DFT results

TiVGe2Si2(110) (space group F222), 8.2 Å thick film by LDA => D(E) averaged from about 0.2 eV below to about 0.2 eV above E_F 0.744 states/eV per atom
SnSTe (space group P3m1), Bi substituting for Te (site 2 of 2), 1 in 8 by r²SCAN+D3(BJ) => D(E) averaged from about 0.4 eV below to about 0.4 eV above E_F 0.387 states/eV per atom
BeO(001) (space group P42/mnm), 12.1 Å thick film by GGA-PBEsol => ionisation energy 7.0 eV
Al4PAs2Sb(010) (space group Cm), 6.1 Å thick film by HSE06 (remark: doubtful: the step to a band edge, which was taken from another method's bands, may not hold here) => calculated min. direct gap 0.781 eV
TeO3 (space group R-3c), (11-20) surface, 12.6 Å film by GGA-PBE => γ_surf 1.0 J/m^2
ordered In0.5Ga0.5S (space group R3m), 2D form, N = 2 layers by HSE06@PBE => calculated band gap 2.3 eV
PbSi2Ge3(11-20) (space group P3m1), 8.3 Å thick film by GGA-PBEsol => electron affinity 4.6 eV
Al6P4SbAs (space group Cm) by GGA-PBEsol => highest Γ-point phonon frequency of the simulation cell 435.1 cm^-1, mixing energy relative to Al3P2As and Al3P2Sb in the Imm2 structure 5.296 meV/atom
ZrSnS4 (space group P2/m), 2D form, N = 2 layers by LDA => ionisation energy 6.7 eV
Mn2FeSn(100) (space group Ama2), 4.3 Å thick film by LDA (remark: doubtful: it includes the strain energy of another functional's geometry) => γ_surf 1.7 J/m^2
TaNb2C3 (space group P-3m1), vanadium substitutional on Nb, 1 in every 8 substituted by PET-MAD-S 1.6 (machine-learned potential) => substitutional energy 0.4 eV
Li2InGaO4 (space group P-3m1) by r²SCAN => CBM effective mass 0.32 m_e
alpha-MoO3, 2D form, N = 2 layers by PBE0@PBE => calculated band gap 4.0 eV; vs experiment: bulk MoO3 (orthorhombic alpha-MoO3, Pnma): band gap 3.2 eV
ordered NiGe0.25Si0.75 (space group Pm) by r²SCAN => D(E) averaged from about 0.4 eV below to about 0.4 eV above E_F 0.263 states/eV per atom
CsEuSi4 (space group Pmmm), Sn substitutional on Si (8-fold site), 1 in every 16 substituted by GGA-PBEsol => length of lattice vector a 3.918 angstrom, lattice parameter b 4.284 angstrom, cell length c 9.630 angstrom, ⟨d_NN⟩ (dopant site, 2-fold coordination) 2.556 angstrom, lattice volume change on a per-atom basis 2.036 %
SiC(11-20) (space group R3m), 4.6 Å thick film by non-SCC DFTB (tight binding) => γ_surf 2.6 J/m^2; vs experiment: SiC (phase not stated): mean surface energy 2.8 J/m² (ceramic)